## TlCuTiS3 (space group Cmc2_1)
HSE06 results
calculated band gap: 1.27 eV

## Al2TeSe2 (space group Cc)
r2SCAN+rVV10 results
calculated band gap: 1.58 eV

## Na3PaO4 (space group I4/mmm)
HSE06 results
calculated band gap: 5.12 eV

## FeSn2 (space group P6_222)
r2SCAN results
calculated band gap: 0.00 eV

## CrSeCl (space group Pmmn)
HSE06 results
calculated band gap: 1.05 eV

## K2CrO3 (space group C2/c)
r2SCAN+U results
calculated band gap: 1.84 eV

## Tm4NiTl (space group F-43m)
r2SCAN results
remark: 4f levels left out
calculated band gap: 0.00 eV

## delafossite CuScO2 (space group R-3m)
HSE06 results
calculated band gap: 3.60 eV
measured: optical gap 3.88 eV (3-layer polytype, powder, UV-vis absorption spectra)

## CrTi2Te4 (space group C2/m)
r2SCAN results
calculated band gap: 0.00 eV

## ZrOS (space group P213)
HSE06 results
calculated band gap: 3.54 eV

## Cd3O(OH)4 (space group P-3m1)
DD-r2SCANH with spin-orbit coupling results
calculated band gap: 3.64 eV

## BaSn2P2 (space group R-3m)
HSE06 results
calculated band gap: 0.22 eV

## NaSr3TaO6 (space group R-3c)
HSE06 results
calculated band gap: 5.47 eV

## SrSnGeO5 (space group C2/c)
r2SCANh results
calculated band gap: 4.24 eV

## ordered Ga0.5Al0.5Sb (space group R3m)
G0W0 with spin-orbit coupling results
calculated band gap: 0.93 eV

## Mg2Rh4GaGe (space group P4/mmm)
r2SCAN results
calculated band gap: 0.00 eV

## Ag2S (space group Cmcm)
an optimally tuned hybrid with spin-orbit coupling results
calculated band gap: 1.66 eV
measured: Ag2S (monoclinic, P21/c): band gap 1.0 eV

## Ag3Ta7O19 (space group P6_3/m)
HSE06 results
calculated band gap: 3.14 eV

## RbLaSe4 (space group P4/nbm)
HSE06 results
calculated band gap: 1.63 eV

## Zn3Al2SeS5 (space group Cm)
HSE06 results
calculated band gap: 3.24 eV

## Hg4BeSe5 (space group I-4)
r2SCANh results
calculated band gap: 0.60 eV

## ScP3O9 (space group Cc)
HSE06 results
calculated band gap: 7.39 eV

## K3I2Br (space group P-3m1)
HSE06 results
calculated band gap: 4.86 eV

## Ca2LaRuO6 (space group Pc)
HSE06 results
calculated band gap: 2.85 eV

## MnZn2 (space group I4_1/amd)
r2SCAN results
calculated band gap: 0.00 eV

## ordered Sc0.25Al0.75N (space group Amm2)
an optimally tuned hybrid results
calculated band gap: 4.59 eV

## CdSnAsP (space group Cc)
HSE06 results
calculated band gap: 0.67 eV

## Zn2GeTe4 (space group I-42m)
HSE06 results
calculated band gap: 1.35 eV

## Fe3Ni13 (space group P4/mmm)
r2SCAN results
calculated band gap: 0.00 eV

## In2Ta3Cl9 (space group C2/m)
r2SCAN results
calculated band gap: 1.32 eV

## BiInTe (space group Pnma)
HSEsol results
calculated band gap: 0.88 eV

## Mg2Ge3O8 (space group C2/m)
evGW0 results
calculated band gap: 6.60 eV